InAlBP3 (Cm, monoclinic), constrained to the InAlBAs3 lattice by LDA => computed energy band gap 0.6 eV
Co7Ag (Fm-3m) by MACE-MPA-0 (machine-learned potential) => B_0 181 GPa
Zr3S5Se (R3) by r2SCAN+D3(BJ) => computed minimum direct band gap 1.574 eV
2H-VTe2 (P63/mmc) by LDA => density of states within about 0.2 eV of the Fermi energy 0.814 states/eV per atom, spin polarization near the Fermi level -18.15 %, maximum site-projected spin moment 0.560 μB
In3GaAlN5 (R3m, rhombohedral), -3% equibiaxial strain in (10-10) by GGA-PBEsol => computed minimum direct band gap 0.223 eV
MgSc2SnO6 (R3), at 8 GPa by r²SCAN => static ε_r 13
MgZnS2 (Pna21, orthorhombic), +0.5% equibiaxial strain in (001) by r²SCAN => ΔE vs. the undeformed cell 0.411 meV atom⁻¹, avg. in-plane stress (+ = tension) 0.617 GPa
WRh2Al (P4/mmm, tetragonal) by GGA-PBEsol => intrinsic resistivity at 300 K 8 micro-ohm cm
K2SnWO6 (Fm-3m) by HSE => computed minimum direct band gap 4.522 eV
Sr2AlO4 (I4/mmm, tetragonal) by GGA-PBEsol (remark: doubtful) => phonon contribution to the basal-plane electrical resistivity at 300 K 86.39 micro-ohm cm, c-axis electron-phonon resistivity at 300 K 93.42 micro-ohm cm, electron-phonon coupling parameter 0.402, electronic MFP λ_e (T = 300 K) 2.593 nm
Ba2GeSiN4 (I-4, tetragonal) by GGA-PBEsol => atomic volume 15 Å3/atom
BeZn3Se4 (I-42m, tetragonal) by r²SCAN => lowest ω_opt(Γ) (< 0 if imaginary) 80.73 cm-1, mean κ_lat (T = 300 K) 15.11 W m-1 K-1, lattice thermal conductivity κ_⊥ (normal to c) at 300 K 15.57 W m-1 K-1, κ_L,c(300 K) 14.20 W m-1 K-1, Tr(κ_L)/3 at 300 K with zero isotopic mass variance 16.19 W m-1 K-1
A15 Ta3Au (Pm-3n, cubic) by r2SCAN+rVV10 => density of states within about 0.2 eV of the Fermi energy 1.387 states/eV per atom
In2GaAlAs4 (P-4m2) by r²SCAN => C33 98.49 GPa, C44 46.80 GPa, Poisson's ratio (Voigt–Reuss–Hill average) 0.267, hardness (Vickers, empirical estimate) 5.493 GPa, speed of sound (longitudinal, polycrystalline) 4.740 km s⁻¹, polycrystalline transverse sound velocity 2.672 km s⁻¹
TiPtGe (P-62m, hexagonal) by LAK => density of states within about 0.2 eV of the Fermi energy 0.492 states/eV per atom
YTlSe2 (P63/mmc), +2% biaxial strain in the (0001) plane, other dimensions held by GGA-PBEsol (remark: without LO-TO splitting) => highest-frequency Γ mode without LO–TO splitting 214 cm-1
KTaO2 (P63/mmc, hexagonal) by LDA (VWN) => computed minimum direct band gap 1.030 eV
MnAlIn (Imma, orthorhombic) by PET-OMat-S (machine-learned potential) (remark: not the ground state) => B_0 95 GPa
Cu3Au-type CrPt3, +1.5% equibiaxial strain in (001) by BEEF-vdW => net magnetization 0.7 μB per atom [observed: CrPt3 (Pm-3m): net moment 0.63 μB/atom (from the magnetisation, on an annealed alloy)]
ditantalum pentoxide (Ta2O5) (Cmmm, orthorhombic), pressurized to 9 GPa by GGA-PBEsol => lowest ω_opt(Γ) (< 0 if imaginary) -63.53 cm-1
LuYTa2O8 (P2), on the lattice of LaYTa2O8 by r2SCAN+rVV10 => computed minimum direct band gap 4.843 eV
Ca2VNi2 (C2/m) by HSE => computed energy band gap 0.0 eV
Mg2HgZn5S8 (P3m1, trigonal) by HSE => computed energy band gap 2.2 eV
Hf2Mn3Ir (R-3m), -1% biaxial strain in the (11-20) plane by SevenNet-0 (machine-learned potential) (remark: not the ground state; doubtful: it relaxed to a cell whose proportions differ from the given one's by over 8%) => lowest ω_opt(Γ) (< 0 if imaginary) 78.19 cm-1